Calculated properties

At the r2SCAN meta-GGA level, TiPd2Cu (0 1 2) in #59 shows a work function of 4.65 eV.
According to r2SCAN meta-GGA, Hf2NbSi2 (3 1 0) in #127 has a work function of 4.16 eV.
At the r2SCAN meta-GGA level, MnB4 (1 0 1) in #58 shows a work function of 4.93 eV.
According to GGA-PBEsol, Mg2Al7 (2-1-12) in #162 has a work function of 3.91 eV.
According to r2SCAN meta-GGA, the (20-1) surface of Co4Rh in P21/m has a work function of 4.73 eV.
At the r2SCAN meta-GGA level, the (11-26) surface of TaBe3 in R-3m shows a work function of 4.43 eV.
According to r2SCAN+rVV10, Y3Zn2Al (01-14) in #164 has a work function of 3.72 eV.
In experiments on V3Si (A15 (beta-tungsten structure), Pm-3n), the work function is 4.4 eV ((001) face, previous measurement quoted). According to r2SCAN meta-GGA, A15 V3Si (2 1 1) in #223 has a work function of 3.99 eV.
At the r2SCAN meta-GGA level, Zr6RuO (1 2 1) in #2 shows a work function of 3.86 eV.
At the r2SCAN+rVV10 level, the (001) surface of BaCuSb2 in Cmcm shows a work function of 3.78 eV.
According to r2SCAN meta-GGA, Hf6In2N (20-21) in #164 has a work function of 4.07 eV.
At the r2SCAN meta-GGA level, LaPt2Ge2 (1 1 0) in #14 shows a work function of 3.11 eV.
According to DFT-LDA, the (010) surface of Ti6Ge5 in Ibam has a work function of 4.64 eV.
According to r2SCAN meta-GGA, LaTi7Ta8C16 (1 3 2) in #2 has a work function of 3.34 eV.
At the r2SCAN meta-GGA level, Co3Ni (30-31) in #194 shows a work function of 4.75 eV.
At the r2SCAN meta-GGA level, Au12ZnIn3 (0 1 0) in #25 shows a work function of 4.67 eV.
At the r2SCAN meta-GGA level, the (01-12) surface of Pd3Te8 in R-3 shows a work function of 4.67 eV.
At the r2SCAN meta-GGA level, the (010) surface of ZrVW in Imma shows a work function of 3.82 eV.
At the GGA-PBEsol level, the (211) surface of PtO in P42/mmc shows a work function of 5.78 eV.
According to r2SCAN+rVV10, the (21-32) surface of BaAl5 in P6/mmm has a work function of 3.53 eV.
At the r2SCAN meta-GGA level, MgPt5P (1 1 2) in #123 shows a work function of 5.13 eV.
According to r2SCAN meta-GGA, NiRhP (2 1 1) in #129 (spin polarization neglected) has a work function of 4.95 eV.
According to r2SCAN meta-GGA, the (001) surface of CaRuSi in P4/nmm has a work function of 2.48 eV.
At the r2SCAN meta-GGA level, L10 VPt (1 0 2) shows a work function of 4.37 eV.